DFT results

PW91 run on tetragonal GeO2Zn (space group P4/nmm) finished: density of states within about 0.2 eV of the Fermi level = 0.145 states/eV per atom
LDA run on Si5GeN8 (space group Pm), -2.4% uniaxial strain along [010] (remark: doubtful) finished: hole mass (harmonic mean over directions) = 1.261 m_e
PBE run on orthorhombic O5SnW (space group Pmm2) finished: energy of formation = -1.72 eV/atom
B3PW91 run on rock-salt potassium bromide finished: computed band gap = 5.95 eV; vs measured: band gap = 7.4 eV (rock salt, mostly low-temperature values)
r²SCAN run on monoclinic CrMnO8P2 (space group P21/m) finished: largest spin moment on one atom = 3.790 μB
PBE run on β-silicon nitride, +2% biaxial strain in the (10-10) plane, other dimensions held finished: hole mass (harmonic mean over directions) = 1.001 m_e, energy relative to the unstrained cell = 13.99 meV/atom, mean in-plane stress, positive in tension = 10.10 GPa
PBEsol run on tetragonal C2SiSn (space group P-4m2), +3% biaxial strain in the (110) plane finished: energy relative to the unstrained cell = 20.37 meV/atom, mean in-plane stress, positive in tension = 8.206 GPa
PBE run on monoclinic Ba3I4O2Sr (space group Cm), -3.6% uniaxial strain along [010] finished: lattice constant a = 15.54 Å, lattice constant b = 6.570 Å, lattice constant c = 8.034 Å, density = 4.725 g/cm³, mean distance to the nearest neighbour = 2.882 Å, shortest distance from O to its first shell of neighbours = 2.382 Å
PBE+D3(BJ) run on rhombohedral BrMg2P (space group R3m), on the lattice of Mg2AsBr finished: mean distance to the nearest neighbour = 2.517 Å, mean distance from the P site to its 4 nearest neighbours = 2.491 Å
r²SCAN run on trigonal HgPb5S3Te3 (space group P3m1) finished: hole mass (harmonic mean over directions) = 0.778 m_e
PET-OMat-S (machine-learned potential) run on monoclinic silica (SiO2) (space group Cc), +1% uniaxial strain along [010] finished: energy relative to the unstrained cell = 0.196 meV/atom, uniaxial stress, positive in tension = 0.413 GPa
r²SCAN run on monoclinic HfO4Zr (space group P21/c), -2.25% uniaxial strain along [001] (remark: without LO-TO splitting) finished: top optical phonon = 796 cm-1
rev-vdW-DF2 run on monoclinic SSeTe6Ti2W2 (space group Pm), +0.75% biaxial strain in the (001) plane finished: density of states within about 0.4 eV of the Fermi level = 0.445 states/eV per atom, energy relative to the unstrained cell = 0.927 meV/atom, mean in-plane stress, positive in tension = 0.898 GPa
LDA run on monoclinic Al2Ga3InN6 (space group Cm), +1.5% biaxial strain in the (001) plane finished: longest distance from In to its first shell of neighbours = 2.126 Å, strain normal to the (001) plane = -1.217 %
revTPSS run on tetragonal Fe2IrNi5 (space group I4/mmm) finished: net moment = 1.24 μB/atom
PBEsol run on orthorhombic AsAuK2 (space group Cmcm), -2% biaxial strain in the (001) plane finished: lowest optical phonon at the zone centre (negative if imaginary) = 45.67 cm⁻¹
PBEsol run on orthorhombic Al2AsGa2P3 (space group Amm2) finished: lowest optical phonon at the zone centre (negative if imaginary) = 65.92 cm⁻¹, mean electronic relative permittivity = 9.908, long-wavelength refractive index (mean over directions) = 3.148
WC run on CsCl-type thallium bromide (space group Pm-3m) finished: hole mass (harmonic mean over directions) = 0.307 m_e; vs measured: hole mass = 0.7 m_e (cubic, polaron)
PBE run on HfMnPb (space group P-62c) finished: energy of formation = 0.19 eV/atom
PET-OMAD-S (machine-learned potential) run on cubic magnesium stannide (remark: without LO-TO splitting) finished: top optical phonon = 211 cm-1; vs measured: highest zone-centre phonon = 221 cm⁻¹ (antifluorite, ceramic, 300 K, Raman spectroscopy)
PET-OMat-S (machine-learned potential) run on trigonal Pb2STe (space group P3m1) finished: volume = 39.6 Å³/atom
GFN1-xTB (tight binding) run on monoclinic Pb3Se2Te (space group C2/c) finished: volume = 27.2 Å³/atom
PBEsol run on monoclinic C3GeO8 (space group C2), +1.5% biaxial strain in the (001) plane finished: volume = 9.0 Å³/atom
PBE+D3(BJ) run on HfZrS3Se (space group P3m1) finished: energy of formation = -1.60 eV/atom